Relaxed structures from a DFT study of Ta on W's site in WSe2 (P63/mmc)

They can include metastable forms and reference structures, such as a clean host or a free molecule. Learned potentials proposed many of the starting structures, and made any amorphous part.

A periodic cell (Se36TaW17, charge +1), relaxed in r2SCAN+rVV10:
54
Lattice="9.9001 0 0 4.95 8.5737 0 0 0 13.1509" pbc="T T T"
Se 1.685 0.939 1.619
Se 8.226 0.94 1.614
Se 4.958 0.955 1.63
Se 3.302 3.812 1.634
Se 6.607 3.816 1.636
Se 9.905 3.847 1.619
Se 4.957 6.673 1.638
Se 8.258 6.673 1.632
Se 11.555 6.675 1.63
W 3.307 1.896 3.286
W 6.588 1.899 3.285
Ta 9.89 1.898 3.285
W 4.943 4.758 3.285
W 8.249 4.774 3.285
W 11.545 4.774 3.285
W 6.61 7.614 3.286
W 9.897 7.62 3.286
W 13.187 7.613 3.286
Se 4.957 0.959 4.941
Se 3.301 3.816 4.937
Se 6.605 3.819 4.934
Se 4.956 6.676 4.933
Se 8.256 6.676 4.939
Se 11.554 6.678 4.941
Se 1.681 0.943 4.953
Se 8.226 0.942 4.956
Se 9.904 3.851 4.952
Se 3.299 1.899 8.201
Se 6.6 1.9 8.201
Se 9.9 1.901 8.2
Se 4.949 4.759 8.201
Se 8.25 4.758 8.201
Se 11.55 4.758 8.2
Se 6.6 7.617 8.202
Se 9.9 7.617 8.201
Se 13.2 7.617 8.201
W 1.655 0.959 9.859
W 4.956 0.958 9.859
W 8.256 0.959 9.858
W 3.305 3.816 9.858
W 6.606 3.816 9.859
W 9.906 3.816 9.858
W 4.956 6.674 9.858
W 8.256 6.674 9.858
W 11.556 6.674 9.858
Se 3.296 1.907 11.517
Se 6.597 1.906 11.516
Se 9.897 1.907 11.517
Se 4.946 4.765 11.516
Se 8.248 4.765 11.515
Se 11.545 4.765 11.516
Se 6.596 7.623 11.516
Se 9.897 7.623 11.516
Se 13.197 7.623 11.516

A periodic cell (Se36TaW17, charge +1, atomic moments summing to 1.7 μB), relaxed in r2SCAN+rVV10 with forces of up to 0.11 eV/Å left:
54
Lattice="9.9001 0 0 4.95 8.5737 0 0 0 13.1509" pbc="T T T"
Se 1.682 0.936 1.608
Se 8.226 0.939 1.616
Se 4.95 0.957 1.623
Se 3.309 3.816 1.627
Se 6.607 3.815 1.629
Se 9.9 3.85 1.609
Se 4.956 6.678 1.629
Se 8.263 6.676 1.617
Se 11.55 6.668 1.622
W 3.302 1.907 3.286
W 6.578 1.901 3.286
Ta 9.905 1.906 3.285
W 4.952 4.765 3.285
W 8.245 4.785 3.286
W 11.551 4.765 3.284
W 6.619 7.605 3.284
W 9.899 7.621 3.285
W 13.183 7.604 3.284
Se 4.949 0.957 4.948
Se 3.306 3.819 4.944
Se 6.608 3.816 4.942
Se 4.956 6.678 4.941
Se 11.552 6.67 4.948
Se 1.682 0.936 4.963
Se 8.225 0.941 4.955
Se 9.9 3.85 4.962
Se 8.261 6.679 4.954
Se 3.299 1.903 8.2
Se 6.599 1.902 8.2
Se 9.898 1.902 8.2
Se 4.949 4.76 8.201
Se 8.249 4.761 8.2
Se 11.548 4.76 8.199
Se 6.598 7.619 8.2
Se 9.898 7.619 8.202
Se 13.199 7.62 8.2
W 1.656 0.957 9.859
W 4.954 0.959 9.859
W 8.256 0.958 9.859
W 3.305 3.816 9.859
W 6.606 3.814 9.859
W 9.905 3.816 9.858
W 4.954 6.674 9.859
W 8.255 6.673 9.859
W 11.556 6.672 9.858
Se 3.297 1.905 11.518
Se 6.599 1.905 11.518
Se 9.897 1.904 11.517
Se 4.947 4.763 11.516
Se 8.248 4.763 11.517
Se 11.548 4.763 11.517
Se 6.598 7.621 11.518
Se 9.898 7.62 11.516
Se 13.197 7.621 11.517

A periodic cell (Se36TaW17, charge -1), relaxed in r2SCAN+rVV10:
54
Lattice="9.9001 0 0 4.95 8.5737 0 0 0 13.1509" pbc="T T T"
Se 1.678 0.94 1.595
Se 8.225 0.939 1.596
Se 4.953 0.953 1.606
Se 3.3 3.811 1.619
Se 6.604 3.812 1.618
Se 9.902 3.844 1.595
Se 4.953 6.671 1.618
Se 8.252 6.67 1.618
Se 11.552 6.672 1.608
W 3.308 1.893 3.273
W 6.582 1.897 3.273
Ta 9.894 1.898 3.275
W 4.946 4.759 3.273
W 8.246 4.766 3.274
W 11.545 4.772 3.273
W 6.602 7.613 3.274
W 9.898 7.618 3.272
W 13.186 7.607 3.273
Se 4.954 0.952 4.939
Se 3.301 3.811 4.926
Se 6.603 3.812 4.928
Se 4.953 6.67 4.928
Se 8.254 6.67 4.929
Se 11.551 6.671 4.937
Se 1.682 0.938 4.953
Se 8.224 0.937 4.951
Se 9.904 3.842 4.952
Se 3.299 1.904 8.187
Se 6.599 1.904 8.187
Se 9.899 1.904 8.185
Se 4.949 4.762 8.186
Se 8.248 4.762 8.187
Se 11.549 4.762 8.187
Se 6.598 7.619 8.187
Se 9.898 7.62 8.187
Se 13.199 7.62 8.187
W 1.655 0.957 9.848
W 4.955 0.957 9.849
W 8.256 0.957 9.848
W 3.305 3.814 9.849
W 6.604 3.815 9.849
W 9.905 3.814 9.848
W 4.955 6.671 9.849
W 8.255 6.672 9.849
W 11.556 6.672 9.848
Se 3.298 1.903 11.511
Se 6.6 1.903 11.511
Se 9.899 1.903 11.511
Se 4.949 4.761 11.512
Se 8.249 4.761 11.51
Se 11.549 4.761 11.51
Se 6.599 7.619 11.51
Se 9.899 7.618 11.51
Se 13.199 7.619 11.51

A periodic cell (Se36TaW17, atomic moments summing to 0.9 μB), relaxed in r2SCAN+rVV10:
54
Lattice="9.9001 0 0 4.95 8.5737 0 0 0 13.1509" pbc="T T T"
Se 1.683 0.941 1.613
Se 8.226 0.941 1.611
Se 4.956 0.956 1.625
Se 3.302 3.814 1.633
Se 6.606 3.817 1.634
Se 9.905 3.847 1.614
Se 4.956 6.674 1.634
Se 8.256 6.675 1.63
Se 11.554 6.676 1.626
W 3.309 1.897 3.286
W 6.586 1.899 3.285
Ta 9.893 1.899 3.285
W 4.945 4.76 3.285
W 8.249 4.773 3.285
W 11.546 4.775 3.285
W 6.607 7.615 3.285
W 9.898 7.62 3.285
W 13.188 7.612 3.286
Se 4.956 0.957 4.945
Se 3.301 3.815 4.938
Se 6.606 3.817 4.936
Se 4.956 6.674 4.936
Se 8.256 6.675 4.94
Se 11.554 6.676 4.944
Se 1.682 0.942 4.957
Se 8.226 0.941 4.959
Se 9.905 3.848 4.956
Se 3.299 1.902 8.199
Se 6.599 1.903 8.199
Se 9.899 1.903 8.198
Se 4.949 4.761 8.199
Se 8.249 4.76 8.199
Se 11.549 4.761 8.198
Se 6.599 7.619 8.199
Se 9.899 7.619 8.199
Se 13.199 7.619 8.199
W 1.655 0.958 9.859
W 4.955 0.958 9.859
W 8.256 0.958 9.859
W 3.305 3.815 9.859
W 6.605 3.816 9.859
W 9.905 3.815 9.858
W 4.955 6.673 9.858
W 8.255 6.673 9.859
W 11.555 6.673 9.858
Se 3.298 1.905 11.519
Se 6.598 1.905 11.519
Se 9.898 1.905 11.52
Se 4.948 4.763 11.519
Se 8.248 4.763 11.518
Se 11.547 4.763 11.519
Se 6.598 7.621 11.519
Se 9.898 7.621 11.518
Se 13.198 7.621 11.519

A periodic cell (Se76TaW37, charge +1), relaxed in r2SCAN+rVV10:
114
Lattice="-11.5501 -8.5737 0 -13.2001 5.7158 0 -6.6001 0 -13.1509" pbc="T T T"
Se -16.465 -7.638 -11.535
Se -24.741 -4.764 -11.524
Se -21.444 -4.763 -11.519
Se -14.853 -4.765 -11.518
Se -18.148 -4.723 -11.535
Se -26.383 -1.91 -11.522
Se -23.093 -1.905 -11.523
Se -19.802 -1.886 -11.523
Se -16.498 -1.888 -11.524
Se -13.206 -1.909 -11.525
Se -9.913 -1.914 -11.523
Se -24.755 0.949 -11.524
Se -11.563 0.948 -11.524
Se -8.281 0.935 -11.538
Se -21.452 0.962 -11.524
Se -18.151 0.963 -11.524
Se -14.849 0.954 -11.527
Se -19.8 3.818 -11.518
Se -16.487 3.804 -11.522
Ta -18.148 -6.667 -9.862
W -14.825 -6.675 -9.861
W -26.388 -3.815 -9.861
W -23.09 -3.812 -9.862
W -19.8 -3.783 -9.862
W -16.495 -3.784 -9.861
W -13.204 -3.813 -9.861
W -24.738 -0.952 -9.861
W -11.559 -0.956 -9.863
W -8.268 -0.963 -9.863
W -21.452 -0.938 -9.862
W -18.148 -0.938 -9.862
W -14.846 -0.944 -9.862
W -23.107 1.901 -9.862
W -19.8 1.917 -9.862
W -16.494 1.903 -9.862
W -13.205 1.907 -9.863
W -9.919 1.899 -9.863
W -18.132 4.752 -9.861
Se -16.468 -7.639 -8.188
Se -21.446 -4.765 -8.206
Se -14.855 -4.766 -8.205
Se -11.556 -4.767 -8.199
Se -18.151 -4.725 -8.189
Se -26.384 -1.912 -8.201
Se -23.094 -1.907 -8.201
Se -19.804 -1.888 -8.202
Se -16.499 -1.889 -8.2
Se -13.207 -1.91 -8.199
Se -9.915 -1.915 -8.201
Se -11.565 0.947 -8.202
Se -8.285 0.934 -8.188
Se -21.454 0.961 -8.201
Se -18.153 0.962 -8.201
Se -14.85 0.953 -8.197
Se -19.803 3.816 -8.206
Se -16.489 3.803 -8.201
Se -13.192 3.808 -8.2
Se -18.148 -6.668 -4.952
Se -14.848 -6.668 -4.951
Se -11.548 -6.667 -4.95
Se -23.098 -3.809 -4.95
Se -19.798 -3.81 -4.951
Se -16.499 -3.81 -4.951
Se -9.898 -3.809 -4.95
Se -21.448 -0.951 -4.951
Se -18.148 -0.952 -4.951
Se -14.848 -0.952 -4.95
Se -11.548 -0.951 -4.95
Se -8.248 -0.951 -4.951
Se -4.948 -0.951 -4.951
Se -19.798 1.907 -4.951
Se -16.498 1.907 -4.951
Se -9.899 1.907 -4.951
Se -14.849 4.765 -4.95
Se -13.198 -3.81 -4.95
Se -13.198 1.907 -4.95
W -13.201 -7.621 -3.287
W -21.451 -4.763 -3.288
W -18.151 -4.764 -3.288
W -14.851 -4.764 -3.287
W -11.55 -4.764 -3.287
W -8.25 -4.764 -3.288
W -23.101 -1.905 -3.287
W -19.801 -1.906 -3.288
W -16.501 -1.907 -3.288
W -13.2 -1.906 -3.287
W -9.9 -1.906 -3.288
W -6.6 -1.906 -3.288
W -18.15 0.952 -3.289
W -14.851 0.951 -3.287
W -11.551 0.952 -3.287
W -8.251 0.953 -3.288
W -4.951 0.952 -3.288
W -16.501 3.81 -3.287
W -13.201 3.811 -3.287
Se -14.851 -6.669 -1.624
Se -11.55 -6.669 -1.622
Se -23.101 -3.81 -1.624
Se -19.801 -3.81 -1.625
Se -16.501 -3.811 -1.624
Se -13.2 -3.811 -1.624
Se -9.9 -3.811 -1.624
Se -6.6 -3.811 -1.625
Se -21.45 -0.952 -1.624
Se -18.15 -0.953 -1.625
Se -14.851 -0.954 -1.625
Se -11.55 -0.953 -1.624
Se -8.25 -0.952 -1.625
Se -4.951 -0.953 -1.625
Se -16.501 1.905 -1.625
Se -13.201 1.906 -1.624
Se -9.901 1.906 -1.624
Se -6.601 1.905 -1.625
Se -14.851 4.764 -1.624

A periodic cell (Se76TaW37, atomic moments summing to 0.9 μB), relaxed in r2SCAN+rVV10:
114
Lattice="-11.5501 -8.5737 0 -13.2001 5.7158 0 -6.6001 0 -13.1509" pbc="T T T"
Se -16.466 -7.638 -11.538
Se -24.742 -4.764 -11.525
Se -21.445 -4.763 -11.52
Se -14.853 -4.764 -11.52
Se -18.149 -4.724 -11.538
Se -26.385 -1.909 -11.524
Se -23.093 -1.905 -11.525
Se -19.802 -1.889 -11.525
Se -16.498 -1.891 -11.525
Se -13.205 -1.908 -11.526
Se -9.911 -1.913 -11.525
Se -24.754 0.95 -11.525
Se -11.561 0.949 -11.525
Se -8.281 0.935 -11.54
Se -21.452 0.961 -11.525
Se -18.15 0.961 -11.525
Se -14.849 0.954 -11.528
Se -19.8 3.816 -11.52
Se -16.489 3.805 -11.524
Ta -18.148 -6.667 -9.862
W -14.826 -6.673 -9.861
W -26.388 -3.814 -9.862
W -23.092 -3.81 -9.862
W -19.802 -3.786 -9.862
W -16.493 -3.786 -9.861
W -13.202 -3.811 -9.861
W -24.739 -0.953 -9.861
W -11.558 -0.955 -9.862
W -8.265 -0.964 -9.862
W -21.45 -0.939 -9.862
W -18.148 -0.94 -9.862
W -14.847 -0.945 -9.862
W -23.107 1.902 -9.862
W -19.799 1.914 -9.862
W -16.493 1.904 -9.862
W -13.203 1.906 -9.862
W -9.918 1.901 -9.863
W -18.133 4.752 -9.862
Se -16.467 -7.638 -8.185
Se -21.445 -4.764 -8.204
Se -14.853 -4.764 -8.203
Se -11.554 -4.766 -8.198
Se -18.15 -4.725 -8.186
Se -26.385 -1.91 -8.199
Se -23.093 -1.905 -8.199
Se -19.802 -1.889 -8.2
Se -16.498 -1.891 -8.198
Se -13.205 -1.908 -8.198
Se -9.912 -1.913 -8.199
Se -11.562 0.949 -8.199
Se -8.283 0.935 -8.185
Se -21.452 0.96 -8.199
Se -18.151 0.961 -8.199
Se -14.849 0.954 -8.196
Se -19.801 3.816 -8.204
Se -16.489 3.804 -8.2
Se -13.193 3.809 -8.199
Se -18.149 -6.668 -4.954
Se -14.849 -6.668 -4.952
Se -11.549 -6.667 -4.951
Se -23.099 -3.809 -4.952
Se -19.799 -3.81 -4.952
Se -16.499 -3.81 -4.952
Se -13.199 -3.81 -4.951
Se -9.899 -3.81 -4.952
Se -21.449 -0.952 -4.952
Se -18.149 -0.952 -4.952
Se -14.848 -0.952 -4.952
Se -11.549 -0.952 -4.952
Se -8.249 -0.952 -4.952
Se -4.949 -0.952 -4.953
Se -19.799 1.906 -4.952
Se -16.499 1.906 -4.952
Se -13.199 1.906 -4.951
Se -9.899 1.906 -4.952
Se -14.849 4.765 -4.952
W -13.2 -7.621 -3.287
W -21.451 -4.763 -3.287
W -18.151 -4.764 -3.288
W -14.851 -4.764 -3.287
W -11.55 -4.764 -3.286
W -8.25 -4.764 -3.288
W -23.101 -1.905 -3.287
W -19.801 -1.906 -3.288
W -16.5 -1.907 -3.288
W -13.2 -1.906 -3.287
W -9.9 -1.906 -3.287
W -6.6 -1.906 -3.288
W -18.15 0.952 -3.288
W -14.85 0.952 -3.287
W -11.551 0.952 -3.287
W -8.251 0.953 -3.288
W -4.95 0.952 -3.288
W -16.501 3.81 -3.287
W -13.201 3.81 -3.287
Se -14.85 -6.668 -1.623
Se -11.55 -6.668 -1.621
Se -23.1 -3.81 -1.622
Se -19.8 -3.81 -1.623
Se -16.5 -3.811 -1.623
Se -13.2 -3.811 -1.622
Se -9.899 -3.81 -1.622
Se -6.6 -3.811 -1.623
Se -21.45 -0.952 -1.623
Se -18.15 -0.953 -1.623
Se -14.85 -0.953 -1.623
Se -11.549 -0.953 -1.623
Se -8.25 -0.952 -1.623
Se -4.95 -0.952 -1.623
Se -16.5 1.905 -1.623
Se -13.2 1.906 -1.623
Se -9.9 1.906 -1.623
Se -6.6 1.906 -1.624
Se -14.85 4.764 -1.622

A periodic cell (Se76TaW37, charge -1), relaxed in r2SCAN+rVV10:
114
Lattice="-11.5501 -8.5737 0 -13.2001 5.7158 0 -6.6001 0 -13.1509" pbc="T T T"
Se -16.472 -7.639 -11.544
Se -24.747 -4.766 -11.528
Se -21.449 -4.766 -11.524
Se -14.854 -4.766 -11.524
Se -18.152 -4.731 -11.545
Se -26.392 -1.91 -11.529
Se -23.097 -1.907 -11.527
Se -19.803 -1.897 -11.528
Se -16.5 -1.898 -11.529
Se -13.205 -1.909 -11.528
Se -9.909 -1.912 -11.528
Se -24.755 0.948 -11.528
Se -11.559 0.948 -11.529
Se -8.281 0.934 -11.546
Se -21.454 0.956 -11.528
Se -18.152 0.956 -11.527
Se -14.851 0.951 -11.53
Se -19.802 3.812 -11.524
Se -16.495 3.804 -11.528
Ta -18.151 -6.668 -9.863
W -14.834 -6.673 -9.863
W -26.394 -3.814 -9.863
W -23.098 -3.811 -9.863
W -19.806 -3.795 -9.863
W -16.496 -3.794 -9.863
W -13.202 -3.812 -9.863
W -24.745 -0.957 -9.863
W -11.557 -0.956 -9.863
W -8.262 -0.966 -9.863
W -21.45 -0.944 -9.863
W -18.15 -0.946 -9.863
W -14.851 -0.948 -9.863
W -23.108 1.902 -9.863
W -19.801 1.907 -9.863
W -16.496 1.903 -9.863
W -13.203 1.903 -9.863
W -9.916 1.902 -9.863
W -18.14 4.75 -9.863
Se -16.472 -7.639 -8.181
Se -21.449 -4.765 -8.202
Se -14.854 -4.766 -8.202
Se -11.555 -4.768 -8.198
Se -18.152 -4.73 -8.181
Se -26.392 -1.91 -8.198
Se -23.096 -1.907 -8.199
Se -19.803 -1.897 -8.198
Se -16.5 -1.897 -8.197
Se -13.205 -1.909 -8.198
Se -9.909 -1.912 -8.198
Se -11.559 0.949 -8.198
Se -8.281 0.934 -8.18
Se -21.453 0.957 -8.199
Se -18.151 0.956 -8.199
Se -14.851 0.952 -8.197
Se -19.802 3.812 -8.202
Se -16.494 3.804 -8.198
Se -13.197 3.808 -8.199
Se -18.15 -6.668 -4.956
Se -14.849 -6.668 -4.953
Se -11.55 -6.668 -4.952
Se -23.1 -3.81 -4.953
Se -19.801 -3.81 -4.954
Se -16.499 -3.81 -4.954
Se -13.199 -3.81 -4.953
Se -9.9 -3.81 -4.953
Se -21.45 -0.952 -4.953
Se -18.15 -0.952 -4.954
Se -14.849 -0.952 -4.953
Se -11.549 -0.952 -4.954
Se -8.249 -0.953 -4.954
Se -4.95 -0.952 -4.954
Se -19.8 1.906 -4.954
Se -16.5 1.906 -4.953
Se -13.2 1.906 -4.953
Se -9.9 1.906 -4.954
Se -14.85 4.764 -4.953
W -13.2 -7.621 -3.286
W -21.451 -4.763 -3.287
W -18.151 -4.764 -3.289
W -14.85 -4.763 -3.288
W -11.55 -4.764 -3.286
W -8.25 -4.764 -3.288
W -23.1 -1.906 -3.286
W -19.801 -1.906 -3.288
W -16.5 -1.906 -3.288
W -13.2 -1.906 -3.287
W -9.9 -1.906 -3.288
W -6.6 -1.906 -3.288
W -18.15 0.952 -3.288
W -14.85 0.952 -3.288
W -11.55 0.952 -3.288
W -8.25 0.952 -3.289
W -4.95 0.953 -3.289
W -16.5 3.81 -3.288
W -13.201 3.81 -3.287
Se -14.85 -6.667 -1.622
Se -11.549 -6.668 -1.619
Se -23.1 -3.81 -1.621
Se -19.799 -3.81 -1.622
Se -16.5 -3.81 -1.622
Se -13.2 -3.81 -1.621
Se -9.898 -3.81 -1.621
Se -6.599 -3.81 -1.622
Se -21.449 -0.952 -1.621
Se -18.149 -0.952 -1.622
Se -14.849 -0.952 -1.622
Se -11.549 -0.952 -1.622
Se -8.249 -0.952 -1.623
Se -4.949 -0.952 -1.622
Se -16.499 1.906 -1.622
Se -13.199 1.906 -1.622
Se -9.899 1.906 -1.622
Se -6.599 1.906 -1.623
Se -14.849 4.764 -1.621

A periodic cell (Se36TaW17, charge +1), relaxed in HSE06:
54
Lattice="9.9001 0 0 4.95 8.5737 0 0 0 13.1509" pbc="T T T"
Se 1.684 0.938 1.628
Se 8.225 0.939 1.624
Se 4.957 0.954 1.639
Se 3.301 3.811 1.643
Se 6.606 3.815 1.646
Se 9.904 3.846 1.628
Se 4.956 6.673 1.647
Se 8.257 6.673 1.641
Se 11.554 6.674 1.639
W 3.307 1.897 3.286
W 6.588 1.9 3.285
Ta 9.891 1.899 3.285
W 4.943 4.759 3.285
W 8.249 4.775 3.285
W 11.546 4.775 3.285
W 6.611 7.615 3.286
W 9.898 7.62 3.286
W 13.188 7.614 3.286
Se 1.68 0.942 4.944
Se 8.225 0.942 4.947
Se 4.956 0.958 4.932
Se 3.3 3.815 4.927
Se 6.604 3.818 4.924
Se 9.903 3.85 4.942
Se 4.955 6.675 4.924
Se 8.255 6.675 4.93
Se 11.553 6.677 4.932
Se 3.3 1.9 8.211
Se 6.601 1.901 8.211
Se 9.901 1.901 8.21
Se 4.95 4.759 8.211
Se 8.251 4.758 8.21
Se 11.551 4.759 8.21
Se 6.601 7.618 8.211
Se 9.901 7.618 8.211
Se 13.201 7.618 8.21
W 1.655 0.958 9.859
W 4.955 0.957 9.859
W 8.256 0.958 9.858
W 3.305 3.815 9.858
W 6.605 3.815 9.859
W 9.905 3.815 9.858
W 4.955 6.673 9.858
W 8.255 6.673 9.858
W 11.555 6.673 9.858
Se 3.297 1.907 11.507
Se 6.598 1.907 11.507
Se 9.898 1.908 11.508
Se 4.947 4.765 11.507
Se 8.249 4.766 11.506
Se 11.546 4.766 11.506
Se 6.597 7.624 11.507
Se 9.898 7.623 11.506
Se 13.197 7.624 11.506

A periodic cell (Se36TaW17, net moment 1 μB), relaxed in HSE06:
54
Lattice="9.9001 0 0 4.95 8.5737 0 0 0 13.1509" pbc="T T T"
Se 1.682 0.941 1.623
Se 8.225 0.941 1.621
Se 4.955 0.956 1.635
Se 3.301 3.813 1.642
Se 6.605 3.816 1.643
Se 9.904 3.847 1.623
Se 4.955 6.673 1.644
Se 8.255 6.674 1.64
Se 11.553 6.675 1.635
W 3.309 1.897 3.285
W 6.587 1.9 3.285
Ta 9.893 1.9 3.285
W 4.946 4.76 3.285
W 8.25 4.774 3.285
W 11.547 4.776 3.285
W 6.608 7.616 3.285
W 9.899 7.621 3.285
W 13.189 7.613 3.285
Se 1.681 0.941 4.948
Se 8.225 0.94 4.95
Se 4.955 0.956 4.936
Se 3.3 3.814 4.928
Se 6.605 3.816 4.927
Se 9.904 3.847 4.947
Se 4.955 6.674 4.927
Se 8.255 6.674 4.931
Se 11.553 6.676 4.935
Se 3.3 1.903 8.208
Se 6.6 1.903 8.209
Se 9.9 1.904 8.207
Se 4.95 4.761 8.208
Se 8.25 4.761 8.208
Se 11.55 4.761 8.208
Se 6.6 7.62 8.209
Se 9.9 7.62 8.209
Se 13.2 7.62 8.208
W 1.654 0.957 9.859
W 4.954 0.957 9.859
W 8.255 0.957 9.859
W 3.304 3.815 9.859
W 6.604 3.815 9.859
W 9.905 3.815 9.858
W 4.954 6.672 9.858
W 8.255 6.673 9.859
W 11.555 6.673 9.858
Se 3.299 1.906 11.51
Se 6.599 1.906 11.509
Se 9.899 1.906 11.51
Se 4.949 4.764 11.51
Se 8.249 4.764 11.509
Se 11.548 4.764 11.509
Se 6.598 7.622 11.509
Se 9.899 7.622 11.509
Se 13.199 7.622 11.509

A periodic cell (Se36TaW17, charge -1), relaxed in HSE06:
54
Lattice="9.9001 0 0 4.95 8.5737 0 0 0 13.1509" pbc="T T T"
Se 1.677 0.939 1.605
Se 8.224 0.938 1.606
Se 4.952 0.952 1.616
Se 3.299 3.81 1.628
Se 6.603 3.812 1.627
Se 9.901 3.843 1.605
Se 4.952 6.671 1.628
Se 8.251 6.67 1.627
Se 11.551 6.671 1.618
W 3.309 1.893 3.273
W 6.582 1.897 3.273
Ta 9.894 1.899 3.275
W 4.947 4.76 3.272
W 8.247 4.766 3.274
W 11.545 4.773 3.273
W 6.603 7.614 3.274
W 9.899 7.619 3.272
W 13.187 7.607 3.273
Se 1.681 0.938 4.944
Se 8.223 0.936 4.941
Se 4.952 0.951 4.929
Se 3.3 3.81 4.917
Se 6.602 3.811 4.919
Se 9.903 3.841 4.942
Se 4.952 6.669 4.919
Se 8.253 6.67 4.92
Se 11.55 6.671 4.928
Se 3.3 1.905 8.196
Se 6.6 1.905 8.196
Se 9.9 1.904 8.195
Se 4.949 4.762 8.196
Se 8.249 4.762 8.196
Se 11.55 4.762 8.196
Se 6.599 7.62 8.196
Se 9.9 7.62 8.197
Se 13.2 7.62 8.196
W 1.654 0.956 9.848
W 4.954 0.956 9.849
W 8.255 0.956 9.848
W 3.305 3.814 9.849
W 6.604 3.814 9.849
W 9.905 3.814 9.848
W 4.954 6.671 9.849
W 8.254 6.672 9.849
W 11.555 6.672 9.848
Se 3.299 1.903 11.501
Se 6.601 1.903 11.501
Se 9.9 1.904 11.501
Se 4.95 4.761 11.502
Se 8.25 4.761 11.501
Se 11.55 4.761 11.501
Se 6.6 7.62 11.501
Se 9.9 7.619 11.501
Se 13.2 7.62 11.501

A periodic cell (Se36TaW17, charge +1, net moment 2 μB), relaxed in HSE06 with forces of up to 0.15 eV/Å left:
54
Lattice="9.9001 0 0 4.95 8.5737 0 0 0 13.1509" pbc="T T T"
Se 1.681 0.935 1.617
Se 8.225 0.939 1.625
Se 4.949 0.957 1.633
Se 3.308 3.815 1.636
Se 6.606 3.814 1.638
Se 9.899 3.849 1.618
Se 4.956 6.677 1.639
Se 8.262 6.675 1.626
Se 11.549 6.668 1.632
W 3.303 1.907 3.286
W 6.579 1.902 3.286
Ta 9.905 1.907 3.285
W 4.952 4.766 3.285
W 8.245 4.786 3.286
W 11.552 4.766 3.284
W 6.619 7.605 3.284
W 9.9 7.621 3.285
W 13.184 7.604 3.284
Se 8.224 0.941 4.945
Se 4.948 0.956 4.938
Se 3.305 3.819 4.934
Se 6.607 3.816 4.933
Se 4.955 6.677 4.931
Se 8.26 6.678 4.944
Se 11.551 6.67 4.938
Se 1.681 0.935 4.953
Se 9.899 3.85 4.952
Se 3.3 1.904 8.21
Se 6.599 1.903 8.21
Se 9.899 1.903 8.21
Se 4.949 4.761 8.211
Se 8.25 4.762 8.21
Se 11.549 4.761 8.208
Se 6.599 7.62 8.21
Se 9.899 7.62 8.212
Se 13.2 7.62 8.209
W 1.655 0.956 9.859
W 4.954 0.959 9.859
W 8.255 0.958 9.859
W 3.304 3.815 9.859
W 6.605 3.814 9.859
W 9.904 3.816 9.858
W 4.954 6.674 9.859
W 8.254 6.673 9.859
W 11.556 6.671 9.858
Se 3.298 1.906 11.509
Se 6.6 1.905 11.509
Se 9.898 1.905 11.508
Se 4.948 4.763 11.507
Se 8.249 4.763 11.508
Se 11.549 4.764 11.508
Se 6.599 7.622 11.508
Se 9.899 7.62 11.506
Se 13.198 7.622 11.508

A periodic cell (Se36TaW17, charge +1), relaxed in DD-RSH-CAM:
54
Lattice="9.9001 0 0 4.95 8.5737 0 0 0 13.1509" pbc="T T T"
Se 1.686 0.938 1.622
Se 8.225 0.939 1.618
Se 4.957 0.955 1.635
Se 3.301 3.812 1.638
Se 6.606 3.815 1.641
Se 9.904 3.847 1.622
Se 4.956 6.672 1.642
Se 8.257 6.674 1.636
Se 11.555 6.675 1.635
W 3.308 1.898 3.286
W 6.588 1.9 3.285
Ta 9.891 1.898 3.285
W 4.942 4.758 3.285
W 8.249 4.775 3.285
W 11.547 4.775 3.284
W 6.609 7.614 3.285
W 9.898 7.62 3.285
W 13.189 7.614 3.286
Se 1.682 0.941 4.949
Se 4.956 0.958 4.936
Se 3.3 3.816 4.932
Se 6.605 3.818 4.928
Se 9.903 3.852 4.947
Se 4.955 6.675 4.928
Se 8.256 6.676 4.934
Se 11.553 6.677 4.935
Se 8.224 0.941 4.952
Se 3.3 1.9 8.206
Se 6.601 1.901 8.206
Se 9.9 1.902 8.205
Se 4.95 4.759 8.206
Se 8.25 4.759 8.206
Se 11.55 4.759 8.205
Se 6.601 7.618 8.207
Se 9.9 7.618 8.206
Se 13.2 7.618 8.206
W 1.655 0.958 9.859
W 4.955 0.957 9.859
W 8.255 0.958 9.859
W 3.305 3.815 9.859
W 6.605 3.815 9.859
W 9.905 3.815 9.858
W 4.955 6.673 9.858
W 8.255 6.673 9.859
W 11.555 6.673 9.858
Se 3.297 1.907 11.512
Se 6.598 1.907 11.512
Se 9.898 1.907 11.512
Se 4.947 4.765 11.511
Se 8.249 4.765 11.511
Se 11.546 4.765 11.511
Se 6.597 7.623 11.511
Se 9.898 7.623 11.511
Se 13.197 7.623 11.511

A periodic cell (Se36TaW17, net moment 1 μB), relaxed in DD-RSH-CAM:
54
Lattice="9.9001 0 0 4.95 8.5737 0 0 0 13.1509" pbc="T T T"
Se 1.683 0.941 1.618
Se 8.225 0.941 1.616
Se 4.956 0.956 1.631
Se 3.301 3.814 1.637
Se 6.605 3.817 1.638
Se 9.904 3.848 1.618
Se 4.955 6.673 1.639
Se 8.255 6.675 1.635
Se 11.553 6.676 1.631
W 3.31 1.898 3.285
W 6.586 1.901 3.285
Ta 9.893 1.899 3.285
W 4.945 4.76 3.285
W 8.248 4.773 3.285
W 11.548 4.776 3.285
W 6.606 7.615 3.285
W 9.899 7.621 3.285
W 13.19 7.612 3.285
Se 4.956 0.956 4.939
Se 3.301 3.814 4.933
Se 6.605 3.817 4.931
Se 4.955 6.673 4.931
Se 8.256 6.674 4.934
Se 11.553 6.676 4.938
Se 1.683 0.941 4.952
Se 8.225 0.94 4.954
Se 9.904 3.848 4.951
Se 3.3 1.903 8.204
Se 6.6 1.903 8.205
Se 9.9 1.904 8.204
Se 4.949 4.761 8.204
Se 8.25 4.761 8.204
Se 11.549 4.761 8.204
Se 6.6 7.62 8.205
Se 9.9 7.62 8.205
Se 13.2 7.62 8.205
W 1.654 0.957 9.859
W 4.955 0.957 9.859
W 8.255 0.957 9.859
W 3.304 3.815 9.859
W 6.604 3.815 9.859
W 9.905 3.815 9.859
W 4.955 6.673 9.859
W 8.255 6.673 9.859
W 11.555 6.673 9.859
Se 3.299 1.905 11.514
Se 6.599 1.905 11.514
Se 9.899 1.905 11.514
Se 4.948 4.763 11.514
Se 8.249 4.763 11.513
Se 11.548 4.763 11.514
Se 6.598 7.621 11.514
Se 9.899 7.621 11.514
Se 13.199 7.621 11.514
